DFT results

crystal, space group, system, theory, remark, result, experiment
orthorhombic Au3Sb2, "Ibam, orthorhombic", -, HSE06, -, average volume per atom 22 Å3/atom, -
hexagonal AuCaAs, "P-6m2, hexagonal", -, PBEsol, -, average volume per atom 22 Å3/atom, -
CaF2-type NiSi2, -, -0.75% biaxial strain parallel to (001), PBEsol, -, "density of electronic states g(E) within roughly 0.2 eV on either side of the Fermi level 0.298 states/eV per atom; Fermi velocity averaged over the Fermi surface 6.576 10⁵ m/s; E(ε) − E(0) 0.500 meV per atom; average in-plane normal stress (+ tensile, − compressive) -0.919 GPa", -
monoclinic CO2, "Cc, monoclinic", -, TASK, -, calculated lowest direct bandgap 8.973 eV, -
orthorhombic Rb2KCs3O6, "Imm2, orthorhombic", -, PBEsol, -, directional harmonic mean hole mass ⟨1/mh*⟩⁻¹ 1.907 m0, -
rhombohedral Nb4Ti3N7, "R-3m, rhombohedral", external pressure of 6 GPa, PBEsol, -, density of electronic states g(E) within roughly 0.4 eV on either side of the Fermi level 0.429 states/eV per atom, -
orthorhombic Ir4Sc3HfCa2, "C222, orthorhombic", -, r2SCAN, -, E_form -0.8 eV/atom, -
rhombohedral In3Ag8Sb, "R3m, rhombohedral", -, HSEsol, "doubtful: the k-mesh, or the interpolation on it, may be too coarse", density of electronic states g(E) within roughly 0.4 eV on either side of the Fermi level 0.226 states/eV per atom, -
rhombohedral CuK4RbAs2, "R-3m, rhombohedral", -, PET-MAD-S 1.6 (machine-learned potential), -, E_form -0.5 eV/atom, -
cubic Fe4ReV, "F-43m, cubic", -, LDA (VWN), -, density of electronic states g(E) within roughly 0.2 eV on either side of the Fermi level 1.327 states/eV per atom; spin polarization near the Fermi level 28.33 %; highest spin moment of any atom 0.878 μB, -
Sc4AlN5, I4/m, -, MACE-MPA-0 (machine-learned potential), -, E_form -1.7 eV/atom, -
monoclinic ZnAg2SiSe2Te2, "C2, monoclinic", "uniaxial [100] strain of +2%, laterally clamped", MS0, -, calculated E_gap 0.6 eV, -
infinite-layer CuSrO2, "P4/mmm, tetragonal", -, LDA, -, density of electronic states g(E) within roughly 0.2 eV on either side of the Fermi level 0.182 states/eV per atom; Fermi velocity averaged over the Fermi surface 6.654 10⁵ m/s, -
monoclinic SnTi2Ba2O8, "C2/m, monoclinic", -, SevenNet-0 (machine-learned potential), -, minimum optical phonon frequency ω_min at the Γ point (imaginary modes negative) -79.72 cm^-1, -
tetragonal Co2MoCrTi4, "P4/mmm, tetragonal", -, HSE06, -, density of electronic states g(E) within roughly 0.2 eV on either side of the Fermi level 0.444 states/eV per atom; spin polarization near the Fermi level 5.83 %; highest spin moment of any atom 3.235 μB, -
trigonal Mn2Li14O9, "P-3, trigonal", +2% biaxial strain parallel to (0001), r2SCAN, -, net magnetization 0.4 μB per atom, -
Tl4MnSnF12, R-3m, at 6 GPa, PBEsol, -, directional harmonic mean hole mass ⟨1/mh*⟩⁻¹ 1.620 m0; highest spin moment of any atom 2.624 μB, -
monoclinic Al3Te4, "C2/m, monoclinic", -, PET-OMat-S (machine-learned potential), -, incompressibility 39 GPa, -
orthorhombic Zn2La, "Imma, orthorhombic", +1.5% biaxial strain parallel to (010), PET-MAD-S 1.6 (machine-learned potential), -, average volume per atom 22 Å3/atom, unstrained Zn2La (Imma): volume 23.00 Å³/atom (diffraction)
Sc6Cu4AlIn, Fmmm, -, r2SCAN, -, calculated E_gap 0.0 eV, -
CsAuSe2, P4/mbm, at 0.5 GPa, HSE06, -, dilatation ΔV/V -2.605 %, -
tetragonal Pb4SbAsBr2, "I-4m2, tetragonal", +4.5% biaxial strain parallel to (001), PBEsol, -, "E(ε) − E(0) 35.35 meV per atom; average in-plane normal stress (+ tensile, − compressive) 3.698 GPa", -
tetragonal Sc2YAs3, "I4/mmm, tetragonal", -, PET-OMAD-S (machine-learned potential), -, stiffness matrix element C44 35.10 GPa; isotropic Poisson ratio (VRH) 0.255; longitudinal wave velocity of the polycrystalline aggregate 5.401 km s⁻¹; polycrystalline shear wave velocity 3.099 km s⁻¹; θD from the mean sound velocity 369.9 K, -
CuCr4AlSe8, F-43m, -2% uniaxial strain along [110], PBEsol, -, highest spin moment of any atom 2.750 μB; E(ε) − E(0) 2.420 meV per atom; axial stress under uniaxial loading (tensile positive) -1.853 GPa, -
cubic Ca3PbO4, "Pm-3m, cubic", -, rSCAN, -, E_form -2.6 eV/atom, -
monoclinic C8H6N2S6, "P21/c, monoclinic", external pressure of 0.5 GPa, PET-OMat-S+D3(BJ) (machine-learned potential), without LO-TO splitting, top zone-centre optical mode 3099 cm^-1, -
Y3Pt2Ni3, P-62m, -, r2SCAN, -, density of electronic states g(E) within roughly 0.2 eV on either side of the Fermi level 0.431 states/eV per atom, -
rhombohedral SbInF6, "R-3, rhombohedral", -, GAM, doubtful: it relaxed to a cell whose proportions differ from the given one's by over 8%, stiffness matrix element C13 13.12 GPa; stiffness matrix element C33 42.50 GPa; stiffness matrix element C44 25.07 GPa; isotropic Poisson ratio (VRH) 0.079; longitudinal wave velocity of the polycrystalline aggregate 2.879 km s⁻¹; polycrystalline shear wave velocity 1.947 km s⁻¹, -
hexagonal ScBr3, "P63/m, hexagonal", -, PBEsol, doubtful, average electron effective mass 1.32 m0, -
tetragonal Ir2EuSb2, "I4/mmm, tetragonal", -, PBEsol, -, density of electronic states g(E) within roughly 0.2 eV on either side of the Fermi level 0.666 states/eV per atom; spin polarization near the Fermi level 31.39 %; highest spin moment of any atom 6.590 μB, -
matlockite-type BaFI, P4/nmm, -, PBEsol, without LO-TO splitting, top zone-centre optical mode 245 cm^-1, -
tetragonal Cd4SSe2Te, "I-42m, tetragonal", -, AM05, -, incompressibility 52 GPa, -